Calculated properties

PBEsol run on RuSi₂Ta₂ (space group C2/m, No. 12), (100)-oriented surface, 8.6 Å thick finished: density of states within about 0.2 eV of the Fermi level = 0.759 states/eV per atom
vdW-DF3-opt2 run on NbSe₄Zr, two-dimensional (2D) nanosheet finished: work function = 5.3 eV
r2SCAN run on MgSc4Ag5 (space group P4/mmm), neutral Mg-on-Sc antisite (site 2 of 2), 40-atom cell, from the pure elements finished: formation energy = 0.2 eV
HISS run on stannite CdCu₂Se₄Sn (space group I4̄2m, No. 121) (remark: doubtful) finished: computed widest gap near the Fermi level = 1.217 eV [experiment: band gap = 0.96 eV]
HSE06 run on alpha-Cl₃NY₂, point defect S_Cl (3-fold site), 1 out of 12 finished: lattice constant a = 12.87 Å, lattice constant b = 6.701 Å, lattice constant c = 6.114 Å, mean distance from the doped site to its 3 nearest neighbours = 2.830 Å, change in volume per atom = 0.489 %
HISS run on Ba₃OSi (space group Pnma, No. 62), (001)-oriented surface, 3.7 Å thick finished: computed band gap = 0.3 eV [experiment: bulk Ba3OSi (orthorhombic inverse perovskite, Pnma): band gap = 0.62 eV (ceramic, 300 K, diffuse reflectance)]
PBEsol run on CuAl2O4 (space group I41/amd), Be substituting for Al, 1 in 8 finished: density of states within about 0.4 eV of the Fermi level = 0.464 states/eV per atom, spin polarisation near the Fermi level = -69.00 %, net spin moment of the cell = 4.998 μB, largest spin moment on one atom = 0.709 μB
HSE06 run on RbSbTe₂ (space group R3m, No. 160) finished: computed band gap = 1.1 eV